## Ag<sub>3</sub>CuCl<sub>4</sub> [I-42m]
HSE06 results
calculated maximum gap around the Fermi energy: 2.184 eV
calculated energy of the lowest unoccupied state relative to the highest occupied state: 2.184 eV

## CsAuC<sub>2</sub> [P4/mmm], B<sub>C</sub>, 1 in every 32 substituted
DD-RSH-CAM results
remark: doubtful
calculated maximum gap around the Fermi energy: 2.459 eV
calculated energy of the lowest unoccupied state relative to the highest occupied state: 2.459 eV

## Y2Sc3GaN6 [C2/m]
WC results
calculated maximum gap around the Fermi energy: 0.257 eV
calculated energy of the lowest unoccupied state relative to the highest occupied state: 0.257 eV

## KAg<sub>2</sub>FeV<sub>2</sub>O<sub>8</sub> [P-3]
HSE06 results
remark: not the ground state
calculated maximum gap around the Fermi energy: 3.105 eV
calculated energy of the lowest unoccupied state relative to the highest occupied state: 3.105 eV
max. atomic spin moment m<sub>s</sub>: 4.199 μB
experimental value: ordered moment 3 μB (for Fe, 1.5 K, neutron powder diffraction)

## ordered Mg<sub>0.5</sub>Cd<sub>0.5</sub>S [P3m1], Mn<sub>Cd</sub> (site 2 of 3), 1 in every 9 substituted
LDA results
calculated maximum gap around the Fermi energy: 1.042 eV
calculated energy of the lowest unoccupied state relative to the highest occupied state: 1.042 eV

## TeS2 [C2], Bi substituting for S, 1 in 16
LDA results
calculated maximum gap around the Fermi energy: 0.662 eV
calculated energy of the lowest unoccupied state relative to the highest occupied state: 0.000 eV

## H<sub>2</sub>MnAsO<sub>5</sub> [C2/c], Li<sub>i</sub><sup>0</sup>, 36 atoms per supercell
HSE06 results
remark: not the ground state
calculated maximum gap around the Fermi energy: 1.425 eV
calculated energy of the lowest unoccupied state relative to the highest occupied state: 0.359 eV
M<sub>tot</sub> per cell: 17 μB
max. atomic spin moment m<sub>s</sub>: 4.160 μB

## BeHg2Te3 [P1], Al substituting for Hg (site 2 of 4), 1 in 8
HSE06 results
calculated maximum gap around the Fermi energy: 0.818 eV
calculated energy of the lowest unoccupied state relative to the highest occupied state: 0.000 eV